Computed values

NaZnSiO3(OH) (P212121) was studied in HSE06, where its calculated bandgap energy equals 5.38 eV.
BeZrSi (I4₁md) was studied in r²SCAN, Reuss's bound at 300 K, where its bulk modulus in the Reuss approximation at T = 300 K from the r2SCAN meta-GGA equals 138.2 GPa.
Within r²SCAN with independent particles and HSE06's gap, at long wavelengths, SnO (P2₁/c) is found to have a zero-frequency birefringence at the independent-particle level of 0.102 and a static refractive index in the independent-particle approximation of 2.38. Experimentally, SnO (P4/nmm) has a refractive index of 2.78 (at 589 nm).
BaS2 (I4/mcm) was studied in G0W0 with spin-orbit coupling, where its calculated bandgap energy equals 2.96 eV. Experimentally, BaS2 (C2/c) has a band gap of 2.72 eV (nanostructure, diffuse reflectance).
Within r2SCAN, CdSrSiS₄ (Ama2) is found to have a formation energy from the elements of -1.33 eV/atom.
Within r²SCAN, for the best-conducting or the mean polarisation, orthorhombic CuSrO₂ is found to have a photon energy at which the interband ε2 reaches 1 for the best-conducting or the mean polarization of 3.35 eV and a lowest plasmon energy for the electric field along the most conductive direction or averaged over directions of 2.81 eV.
Within r2SCAN, PtPaP (P6₃/mmc) is found to have a formation energy from the elements of -1.21 eV/atom.
Within r2SCAN, Sn₂MgSrO₆ (R3) is found to have a conduction-band effective mass of 0.34 m0.
Within r²SCAN+D4, Cu₂O₂S (I4̄) is found to have a net magnetic moment μ of 0.00 μ_B/atom.
MnH3AsO6 (P1) was studied in r²SCAN+rVV10, where its cell volume per atom equals 8.7 Å³ per atom.
BaCsSb (P6₃/mmc) (temperature: 300) was studied in Boltzmann equation in PET-MAD, on a structure that the potential relaxed and DFT didn't, where its wave-like tunneling fraction of κL at 300 K from the Boltzmann transport equation with a machine learning potential equals 8 %, its 4-phonon scattering normalised by total scattering for heat-transporting modes at 300 K (phonon Boltzmann equation, MLFF) equals 14 % and its Λ at κ_cum/κL = 0.5 (MLP-based phonon BTE, 300 K) equals 9.5 nm.
Within r2SCAN, K3BaMgSi (Pmmn) is found to have a volumetric mass density of 1.54 g/cm^3, an energy relative to competing phases of 54 meV/atom, an energy of cohesion of 2.01 eV/atom and an electronic density of states at the Fermi level N(EF) of 0.53 per eV per atom.
ThOSe (P4/nmm) was studied in a calculation of effective masses (r²SCAN on HSE06's structure, without spin-orbit coupling), where its ⟨mh*⟩ equals 0.49 m0, its DOS effective mass of electrons mde equals 0.55 m0, its lightest principal electron mass equals 0.40 m0, its electron effective mass in the heaviest direction equals 1.09 m0, its CB to CB+1 separation ΔE at the CBM k-point equals 1.15 eV and its hole DOS mass equals 0.85 m0.
CuSrTeF (P4/nmm) was studied in r2SCAN, where its volumetric mass density equals 5.98 g/cm^3, its energy relative to competing phases equals 11 meV/atom and its energy of cohesion equals 4.33 eV/atom.
VCs₂OF₅ (I4mm) was studied in r2SCAN, where its ε_elec from r2SCAN equals 2.27.
Within r2SCAN, elpasolite AlKCs₂F₆ (Fm3̄m) is found to have a formation energy from the elements of -3.46 eV/atom.
Within r2SCAN, cubic perovskite MoPbO₃ is found to have a net magnetic moment μ of 0.00 μ_B/atom.
SiAsH (Cmc2₁) was studied in HSE06+D3, where its formation energy from the elements equals -0.04 eV/atom.
MnLiO₄ (Cmcm) was studied in r2SCAN (remark: without LO-TO splitting), where its highest optical phonon frequency at Γ equals 1019 cm-1.
GaCdBa₂ (Fm3̄m) was studied in LDA, where its cell volume per atom equals 32.0 Å³ per atom.
Within phonons alone in r²SCAN, at 300 K, YbAuSi (Imm2) is found to have an electron λ_mfp (300 K, r2SCAN) of 9.9 nm.
Within r2SCAN, PdZr₂Sb₃ (P4̄m2) is found to have a r2SCAN electron-phonon resistivity at 300 K in the lowest-resistivity direction of 28.68 μΩ-cm, a resistivity anisotropy ρ_max/ρ_min (r2SCAN) of 7.87, a phonon-limited resistivity at 77 K from the Ziman formula (r2SCAN) of 7.62 μΩ-cm, a phonon-limited (1/ρ)(dρ/dT) at T = 300 K from r2SCAN of 0.35 % per K, a τ_Drude (300 K, r2SCAN) of 8.3 fs and a plasma energy ħω_p (r2SCAN) of 3.81 eV.
BaSb₂Po₅ (P4/mmm) was studied in r2SCAN, where its minimum principal-axis plasma energy ħω_p,min equals 7.48 eV, its integrated solar absorptance A_sol of an optically flat surface equals 8 %, its plasmonic quality factor −ε1/ε2 at 633 nm equals 6.80, its spectral reflectance at 633 nm equals 94 %, its visible light transmittance of a film 10 nm thick equals 51 % and its reflectance difference between polarizations at 633 nm equals 3 points.
Ga₂Cu₄Pd (R3̄m) was studied in PBEsol, where its cell volume per atom equals 12.7 Å³ per atom.